mBEEF gives Al₅CuY (space group No. 123) an atomic volume of 17.6 Å^3/atom.
PBEsol predicts that Ti5Ir (space group Cmmm) has an atomic volume of 15.7 Å^3/atom.
r²SCAN gives Pd₃Pt (space group No. 25) an atomic volume of 15.1 Å^3/atom.
PET-OMAD-S (machine-learned potential) gives AlHg₂CuSe₃S (space group No. 8) an atomic volume of 23.9 Å^3/atom.
vdW-DF-cx predicts that Al₂PtRh (space group No. 65) has an atomic volume of 13.8 Å^3/atom.
LDA predicts that ScKS₂ (space group No. 164) has an atomic volume of 21.6 Å^3/atom. In the lab, ScKS2 (R-3m) shows a volume of 22.76 Å³/atom (292 K, diffraction).
PBEsol gives ordered CuGaTe₁.₅S₀.₅ (space group No. 5) an atomic volume of 24.4 Å^3/atom.
r²SCAN predicts that InGaNAs (space group No. 31) has an atomic volume of 18.7 Å^3/atom.